DFT results

Formula	Space group	System	experiment	Method	Remark	Result
L12 Cu3Au	Pm-3m	(111) surface, 4.4 Å film	-	PET-OMAD-S (machine-learned potential)	-	surface energy 1.38 J/m^2
Te	C2	-	Te (P3221): volume = 33.77 Å³/atom (diffraction)	r2SCAN+D3(BJ)	-	V/N 34.4 A^3/atom
Al16Ir7Ti6	Fm-3m, no. 225	substitutional Nb impurity at the Ti site, site fraction 1/6	-	PBE	-	near-Fermi-level density of states (DOS, window half-width ≈ 0.4 eV) 0.392 states/eV per atom
monoclinic GaAlO3	C2/m, no. 12	-	-	PBE	doubtful: it includes the strain energy of another functional's geometry	E_form -2.35 eV per atom
AgCoSb2	P-3m1, no. 164	(10-10) face, film thickness 7.0 Å	-	LDA	-	near-Fermi-level density of states (DOS, window half-width ≈ 0.2 eV) 0.743 states/eV per atom
HfC	I4/mmm, no. 139	neutral C vacancy, biaxial ε_∥ = +0.5% on (001), 32 atoms/cell	-	PBEsol	-	near-Fermi-level density of states (DOS, window half-width ≈ 0.4 eV) 0.190 states/eV per atom
TaZr2HfS8	-	substitutional Sc impurity at the Zr site (site 1 of 2) in a sheet, site fraction 1/4	-	r2SCAN	-	near-Fermi-level density of states (DOS, window half-width ≈ 0.4 eV) 0.196 states/eV per atom
TaNbC2	P-6m2	(11-20) surface, 9.1 Å film	-	PBE	-	near-Fermi-level density of states (DOS, window half-width ≈ 0.2 eV) 0.549 states/eV per atom
Ga3AlP4	Pmm2	neutral Ga interstitial, 32-atom cell	-	PBE+D3(BJ)	doubtful	net spin magnetic moment per cell 0.000 μ_B; largest atomic spin magnetic moment 0.000 μ_B
wurtzite ZnS	P63mc, no. 186	(11-20) face, film thickness 3.8 Å	-	LDA	doubtful: it includes the strain energy of another functional's geometry	surface energy 0.48 J/m^2
InAgSe2	P3m1, no. 156	-	InAgSe2 (I-42d): highest zone-centre phonon = 219 cm⁻¹ (single crystal, polarised far-infrared reflectivity at room temperature)	PBEsol	without LO-TO splitting	highest-frequency Γ mode without LO–TO splitting 215 cm⁻¹
CuCo	P-6m2, no. 187	(11-20) face, film thickness 6.1 Å	-	PBE	-	work function 3.92 eV
HfZrO4	I41/a	(110) surface, 5.4 Å film	-	PBEsol	-	electron affinity 2.44 eV
GaAlMn6C2	Fm-3m, no. 225	-	-	r2SCAN	doubtful	V/N 12.5 A^3/atom
L12 PtPd3	-	-	-	PBE	doubtful: it includes the strain energy of another functional's geometry	mixing enthalpy (reference states: Pt and Pd, both in space group Fm-3m) -12.38 meV atom⁻¹
CoSe	P63/mmc, no. 194	-	volume = 15.12 Å³/atom (diffraction)	SevenNet-l3i5 (machine-learned potential)	-	V/N 14.6 A^3/atom
ordered InP0.8As0.2	I-4m2, no. 119	(1 0 0) face, film thickness 6.4 Å	-	PBE	-	electron affinity 4.47 eV
SnGeS2	-	sheet	-	rev-vdW-DF2	-	E_vac − E_VBM 5.02 eV
α-cristobalite GeO2	P41212, no. 92	(0 0 1) face, film thickness 9.0 Å	-	SevenNet-0 (machine-learned potential)	-	surface energy 1.35 J/m^2
In7As2Sb5	R3m, no. 160	substitutional Pb impurity at the In site (site 4 of 7), 4.76% Pb-doped	-	PBE	-	cell parameter a 4.624 Å; c-axis lattice parameter 79.00 Å; average bond length at the dopant site (4 nearest neighbors) 2.927 Å; volume change per atom 0.890 %
ordered AlSe0.5S0.5	P-3m1, no. 164	nanosheet, N = 3 layers	-	PBE+D3(BJ)	doubtful	E_vac − E_VBM 5.63 eV
Al4TeSeS2	P3m1	Ge substituting for Al (site 1 of 4), 1 in 16	-	PBE+D3(BJ)	-	cell parameter a 3.729 Å; c-axis lattice parameter 16.12 Å; average bond length at the dopant site (4 nearest neighbors) 2.519 Å; volume change per atom -0.201 %
ordered In0.5Ga0.5N	P3m1, no. 156	neutral N vacancy (next to 1 Ga and 3 In), 36-atom supercell, elemental reference states	-	PBE	doubtful: it includes the strain energy of another functional's geometry	E_f 0.89 eV
ordered Ge0.5Si0.5O2	C2, no. 5	(0 0 1) face, film thickness 12.7 Å	-	PBEsol	-	electron affinity 5.32 eV